First-principles data

With r²SCAN, we obtain for CuSn12Si16P3 (P1, no. 1) a density of 4.27 g cm⁻³, an energy above the lowest-energy combination of other phases of 179 meV per atom and an E_coh per atom of 3.87 eV/atom.
Calculations on NdP3O9 (C2221, no. 20) with HSE06 with spin-orbit coupling where it matters, at 300 K (remark: without spin-orbit coupling) yield a density of states effective mass for electrons mde with the HSE06 hybrid functional of 0.60 m_0.
Calculations on Mo2Te3Se (P3m1, no. 156) with HSE06+D3 yield a formation energy of -0.43 eV/atom.
With r²SCAN, we obtain for ZrNiIr (Imma, no. 74) a cell volume per atom of 15.2 Å³ per atom.
Calculations on Ba2YInTe5 (Cmc21) with r²SCAN yield a cell volume per atom of 37.2 Å³ per atom. As measured, Ba2YInTe5 (Cmc21) has a volume of 35.49 Å³/atom (153 K, diffraction).
Calculations on LiAg3O2 (Ibam) with HSE06 yield a computed direct gap Eg^dir of 1.87 eV, a computed band gap with SOC of 1.85 eV, a density of 7.04 g cm⁻³ and an energy above the lowest-energy combination of other phases of 7 meV per atom. As measured, it has a density of 7.04 g/cm³.
With r²SCAN, we obtain for Y2SiP (Cmcm, no. 63) a density of 4.37 g cm⁻³, an energy above the lowest-energy combination of other phases of 19 meV per atom, an E_coh per atom of 5.44 eV/atom and a total density of states (TDOS) at EF of 0.29 per eV per atom.
With r²SCAN, we obtain for a (311) slab of Sc2Ir5BeB2 (P4/mbm, no. 127) a work function Φ of 4.49 eV.
Calculations on a (0001) slab of Zr6AlN (R-3, no. 148) with r²SCAN yield a work function Φ of 4.16 eV.
With r²SCAN+rVV10, we obtain for Dy3Hg4Cd (R-3m, no. 166) a bulk modulus B of 77 GPa.
Calculations on Sc10In3Sb3 (P-62m, no. 189) with r²SCAN yield a formation energy of -0.74 eV/atom.
With r²SCAN, we obtain for CaCuVO4(OH) (P212121) a Wulff shape elongation of 1.04, a flatness of the Wulff polyhedron of 1.19, a percentage of total facet area from the dominant form in the equilibrium morphology of 30 %, a weighted surface energy γ̄ (Wulff shape) of 0.75 J/m², an energy of formation of a 5 nm nanocrystal of -2.135 eV/atom and a sphericity of the Wulff shape of 0.91.
Calculations on a (110) slab of CuMoO4-III with r²SCAN+U yield a specific surface energy of 0.65 J/m².
Calculations on BaCaGdBiO6 (P-1, no. 2) with r²SCAN (remark: the magnetic order is undecided) yield a magnetization M of 0.00 μB/atom.
With r²SCAN+rVV10, we obtain for Pr6SiP4 (Cmcm, no. 63) a bulk modulus B of 71 GPa.
With r²SCAN, we obtain for RbPt10Ge4 (P4/mmm, no. 123) (NM calculation) a formation energy of -0.17 eV/atom.
With r²SCAN+rVV10, we obtain for a (100) slab of GaAlP2 (P-4m2, no. 115) a specific surface energy of 1.12 J/m².
Calculations on CdNi7Ge12O32 (Cm, no. 8) with r²SCAN+U yield a formation energy of -1.67 eV/atom.
With r²SCAN, we obtain for a (310) slab of Ru2O5 (C2/c, no. 15) a work function Φ of 6.17 eV.
With r²SCAN+U+rVV10, we obtain for beta-CrPO4 a shear modulus of 90 GPa and an E-modulus of 222 GPa.
With RPBE, we obtain for a (102) slab of Al2GeTe (I-42d, no. 122) a DFT-RPBE adsorption energy Ead of molecularly adsorbed CO2 of -0.08 eV.
With r²SCAN+rVV10, we obtain for hexagonal perovskite Ba3MgSb2O9 a bulk modulus B of 116 GPa.
Calculations on Pt15IrSe16 (Fmmm) with r²SCAN yield a computed VBM–CBM gap of 0.19 eV.
Calculations on RbGdPdO3 (C2/m, no. 12) with r²SCAN+rVV10 yield a cell volume per atom of 15.7 Å³ per atom.
Calculations on V64RhAl31C32 (P-6m2, no. 187) with r²SCAN yield a cell volume per atom of 11.8 Å³ per atom.
With r²SCAN+rVV10, we obtain for ZnAlSbTe (Pmm2, no. 25) a cell volume per atom of 28.7 Å³ per atom.
With r²SCAN, we obtain for Th3Rh7Be2 (Cmmm, no. 65) a cell volume per atom of 16.9 Å³ per atom.
Calculations on Sc5Sb4S (I4/mmm) with r²SCAN yield a computed VBM–CBM gap of 0.00 eV.
With r²SCAN, we obtain for a (13-40) slab of Ta3Se4 (P63/m, no. 176) a work function Φ of 4.49 eV.
With r²SCAN, we obtain for NdCoAsH (P4/nmm, no. 129) a shear modulus of 61 GPa and an E-modulus of 151 GPa.
With r²SCAN, we obtain for Hf5Au3 (P4/mmm, no. 123) a Wulff shape elongation of 1, a flatness of the Wulff polyhedron of 1.16, a weighted surface energy γ̄ (Wulff shape) of 1.753 J/m² and an energy of formation of a 5 nm nanocrystal of -0.164 eV/atom.
Calculations on a (100) slab of Rh2As (Pnma, no. 62) with r²SCAN yield a specific surface energy of 1.52 J/m².